Computed values

t-ZrO₂ was studied in rigid-ion Morse (force field) (remark: doubtful: this method may have relaxed the cell to another structure than the given one), where its lowest q = 0 optical phonon frequency ν_opt (minus sign if imaginary) equals 436.2 1/cm. Within r²SCAN, PbCd5S2Se4 in Cm (+0.75% uniaxial strain along [010]) (remark: doubtful) is found to have a harmonic average of the effective mass of holes over crystal directions of 0.940 m₀. Within PET-MAD-S 1.6 (machine-learned potential), Mg2LaTe3F in P-6m2 (+2.4% biaxial strain in the (0001) plane) is found to have a ΔE vs. the undeformed cell of 12.07 meV/atom and a mean in-plane stress (negative in compression) of 3.029 GPa. Within Tersoff (force field), CSi₃ in P-4m2 (under 9 GPa) is found to have a lowest q = 0 optical phonon frequency ν_opt (minus sign if imaginary) of 330.3 1/cm. Within LAK, NiMnF₄ in Cmmm (remark: not the ground state) is found to have a magnetic moment of 1.17 μB/atom. Cu₂Ni in Fm-3m was studied in PBEsol (remark: doubtful: differences from other cells or methods may come from unequal k-meshes, smearings or other settings), where its lowest q = 0 optical phonon frequency ν_opt (minus sign if imaginary) equals 190.5 1/cm. Within PBEsol, wurtzite CdTe in P63mc is found to have a harmonic average of the effective mass of holes over crystal directions of 0.148 m₀, a GH of 12.65 GPa, a VRH Young's modulus of 34.62 GPa, a C11 of 60.74 GPa and a C12 of 37.76 GPa. Measurements on CdTe (F-43m) find a shear modulus of 14.2 GPa. Measurements on CdTe (zincblende, F-43m) find a hole mass of 0.63 m_e (300 K) and a Young's modulus of 37 GPa. wurtzite BP in P63mc was studied in r²SCAN (remark: without LO-TO splitting), where its highest phonon wavenumber at q = 0 (without LO–TO splitting) equals 817 1/cm. In experiments on BP (zinc blende, F-43m), the highest zone-centre phonon is 794 cm⁻¹ (300 K, Raman scattering). Within PET-OMAD-S (machine-learned potential), Nb₂AsP in Cm (-1.6% uniaxial strain parallel to [100]) is found to have a mean atomic volume of 16.3 Å³/atom. Within r²SCAN, W4Cr in R-3m is found to have a mean atomic volume of 14.9 Å³/atom. Within PBEsol, Mo6Al7 in R-3m (+0.8% uniaxial strain along [11-20]) is found to have a mean atomic volume of 14.7 Å³/atom. Within SevenNet-l3i5 (machine-learned potential), Li4CaN2 in I41/amd (+1.2% biaxial strain in the (001) plane) is found to have a mean atomic volume of 13.2 Å³/atom.